| crystal | symmetry | system | functional | remark | computed band-gap energy [eV] | experiment |
|---|---|---|---|---|---|---|
| orthorhombic YO4N | Pcca | - | DD-r²SCANH with spin-orbit coupling | - | 6.1 | - |
| orthorhombic Sc5Se3 | Pnma | - | r²SCAN+rVV10 | - | 0.0 | - |
| anti-Ruddlesden–Popper Ba4As2O | - | - | hybrid DFT (HSE06) | - | 1.2 | - |
| monoclinic GePN3 | P2_1 | - | hybrid DFT (HSE06) | - | 5.5 | - |
| orthorhombic Mg2TeO5 | Cmcm | - | hybrid DFT (HSE06) | - | 4.2 | - |
| rhombohedral Ba2SnAs2O8 | R-3m | - | HSE06 with spin-orbit coupling | - | 4.5 | - |
| tetragonal SnZnAg2S4 | I-42m | - | TASK | - | 1.3 | - |
| monoclinic NbFeSe3 | P2_1/m | - | hybrid DFT (HSE06) | - | 0.0 | - |
| monoclinic Ga12Si36C36AsN11 | Cm | - | hybrid DFT (HSE06) | - | 3.3 | - |
| orthorhombic Ag2CaSiS4 | I222 | - | hybrid DFT (HSE06) | - | 1.5 | - |
| triclinic ordered BaSn0.125Ge0.875O3 | P1 | - | hybrid DFT (HSE06) | - | 5.1 | - |
| β-Y2Si2O7 | C2/m | - | hybrid DFT (HSE06) | - | 6.6 | - |
| SmIO5 | C2/c | - | hybrid DFT (HSE06) | 4f levels left out | 3.2 | - |
| beta-SnS | - | start: HSE06 | GW (G0W0 from HSE06) | - | 0.5 | SnS (Pnma): band gap = 1.09 eV (300 K, indirect) |
| monoclinic Al4SrO7 | C2/c | - | DFT (r2SCAN) | - | 4.5 | Al4SrO7 (C2/c): optical gap = 5.11 eV (powder, doped with 15% Dy3+, combustion synthesis, UV absorption) |
| MgCd2Se3 | Imm2 | - | TASK | - | 2.8 | - |
| Bi2GeO5 | Cmc21 | - | hybrid DFT (HSE06) | - | 3.8 | Bi2GeO5 (orthorhombic, Cmc21): optical gap = 3.35 eV (powder, nanostructure, from absorption edge near 370 nm, nanosheet microflowers, UV-vis diffuse reflectance) |
| orthorhombic NbAgCs2Se4 | Fddd | - | DD-RSH-CAM with spin-orbit coupling | - | 3.5 | - |
| Na2InAlS4 | I-4 | - | hybrid DFT (HSE06) | - | 3.8 | - |
| monoclinic AlCdAgS3 | Cm | - | hybrid DFT (HSE06) | - | 2.0 | - |
| Ge7RuF32 | I-43m | - | hybrid DFT (HSE06) | - | 3.6 | - |
| orthorhombic Hf5Sb3 | Pnma | - | DFT (PBEsol) | - | 0.0 | - |
| tetragonal Li3NaSiO4 | I4/m | - | DD-r²SCANH | - | 8.8 | - |
| triclinic SnPb7Rb24F48 | P-1 | - | DFT (r2SCAN) | - | 1.2 | - |
| ordered inverse spinel TiZn2O4 | - | - | DD-r²SCANH with spin-orbit coupling | - | 4.9 | TiZn2O4 (cubic inverse spinel, Fd-3m): optical gap = 3.56 eV (direct Tauc plot, phase assigned within multiphase powder, diffuse reflectance Tauc plot) |
| orthorhombic ZnLa2O4 | Cmce | - | hybrid DFT (HSE06) | - | 3.3 | - |
| monoclinic Hg(C5H3N6)2·2H2O | P2_1/c | - | evGW0 | - | 5.9 | - |
| monoclinic Ru3Cd2O8 | C2/m | - | DFT (r2SCAN) | - | 0.3 | - |
| tetragonal BiBaS2F | P4/nmm | - | HSE06+D3 | - | 1.3 | - |
| cubic TiMg6O8 | Fm-3m | - | DFT (r2SCAN) | - | 4.1 | - |
| ZnGa2GeN4 | I-42m | start: r²SCAN | GW (G0W0 from r²SCAN) | - | 3.3 | ZnGa2GeN4 (alloy, P63mc): band gap = 3.02 eV |
| pyrochlore Sn2Nd2O7 | - | - | DD-RSH-CAM | 4f levels left out | 5.6 | band gap = 3.5 eV (pyrochlore) |